CoRuSi2 [#123] by SCAN → calculated electronic band gap 0.00 eV
rock-salt RbCl [#225] by PBE0@PBE → calculated electronic band gap 7.10 eV [experiment: band gap = 8.5 eV (NaCl structure)]
PbCdS2 [#115] by HSE06@PBE → calculated electronic band gap 1.75 eV
hexagonal Li3P, -1% biaxial strain in the (0001) plane by GW (G₀W₀@PBE) → calculated electronic band gap 1.41 eV
CdTe, +1.5% biaxial strain in the (001) plane by B3PW91 → calculated electronic band gap 1.75 eV [experiment: unstrained CdTe (F-43m): band gap = 1.45 eV (298 K)]
Mg2BaSbAs [#12] by HSE06 hybrid DFT → calculated electronic band gap 1.47 eV
β-NaN3 by GW (G₀W₀@PBE) → calculated electronic band gap 7.45 eV
CaBe2P2 [P-3m1] by revPBE → calculated electronic band gap 0.75 eV
rock-salt NaBr by PW91 → calculated electronic band gap 4.21 eV [experiment: band gap = 7.1 eV]
LuCu2Si2 [I4/mmm], on the lattice of CaCu2Si2 by GGA-PBE → calculated electronic band gap 0.00 eV [experiment: unstrained LuCu2Si2 (I4/mmm): band gap = 0 eV (a metal, no gap)]
cubic Mg2Si, -2.4% biaxial strain in the (001) plane, other dimensions held by HSE06 hybrid DFT → calculated electronic band gap 0.44 eV [experiment: unstrained Mg2Si (Fm-3m): band gap = 0.77 eV (extrapolated to 0 K)]
zinc-blende GaAs [F-43m] by GW (G₀W₀@PBE) → calculated electronic band gap 1.00 eV [experiment: band gap = 1.42 eV (zincblende, 300 K, spectroscopic ellipsometry)]